Simulation summary

We ran revPBE on tetragonal LaNi2P2 in I4/mmm and found that its calculated E_gap is 0.0 eV. In experiments on it, the band gap is 0 eV (metallic, no gap). We ran DFT (PBE) on rhombohedral Cd2AsCl in R-3m and found that its unit cell dimension a is 4.143 angstrom, its lattice parameter c is 19.88 angstrom, its crystal density is 5.651 g/cm^3, its average nearest-neighbor distance is 2.842 angstrom, its shortest Cl–X distance (X in the first shell) is 3.071 angstrom and its d_max from Cl to its first coordination shell is 3.071 angstrom.